We ran PBEsol on Na2Ba2H3F3 [No. 115] (under 12 GPa pressure) and found that its mean atomic volume is 12.4 Å^3/atom.
We ran PBE on elpasolite Cs2NaScCl6 and found that its mean atomic volume is 30.6 Å^3/atom.
We ran GFN1-xTB (tight binding) on Ga5P3AsSb [No. 8] and found that its mean atomic volume is 24.0 Å^3/atom.
When NbTi3Si3Ge [No. 6] (uniaxial strain ∥ [100]: -1%) is calculated with PBEsol, the mean atomic volume is 14.8 Å^3/atom.
When Ca4SnPbO8 [No. 10] ((100) biaxial strain, ε = -1%) is calculated with PBE, the mean atomic volume is 13.7 Å^3/atom.
When ordered Sn0.5Ge0.5 [No. 166] is calculated with PET-MAD-S 1.6 (machine-learned potential), the mean atomic volume is 29.0 Å^3/atom.
We ran PBE on wurtzite ZnS ((10-10) biaxial strain, ε = +2%) and found that its mean atomic volume is 20.7 Å^3/atom. Experiment gives unstrained ZnS (P63mc) a volume of 19.81 Å³/atom (diffraction).
We ran PBEsol on ZrTi7Si8 [Pmmm] (+1% uniaxial strain along [100]) and found that its mean atomic volume is 14.6 Å^3/atom.
When Mg5ZnO6 [No. 12] ((001) biaxial strain, ε = -3%) is calculated with PBEsol+D3, the mean atomic volume is 8.9 Å^3/atom.
When In3GaPAs3 [Pmm2] (-1.5% uniaxial strain along [100]) is calculated with PBEsol, the mean atomic volume is 25.9 Å^3/atom.
When rock-salt TiN [Fm-3m] is calculated with PBE, the mean atomic volume is 9.6 Å^3/atom. When TiN (Fm-3m) is measured, the volume is 9.49 Å³/atom (diffraction).
We ran PBE on InScAl2N4 [No. 6] and found that its mean atomic volume is 12.7 Å^3/atom.
When In3V2As3 [R32] is calculated with PBEsol, the mean atomic volume is 19.2 Å^3/atom.
We ran PBE on Rb2Sn2O3 [No. 166] ((0001) biaxial strain, ε = +0.5%) and found that its mean atomic volume is 24.8 Å^3/atom. Experiment gives unstrained Rb2Sn2O3 (R-3m) a volume of 23.07 Å³/atom (diffraction).
We ran PBEsol on HfMoN [No. 119] and found that its mean atomic volume is 13.1 Å^3/atom.
We ran PBEsol+D3 on Hg4TeSe3 [P-43m] and found that its mean atomic volume is 29.5 Å^3/atom.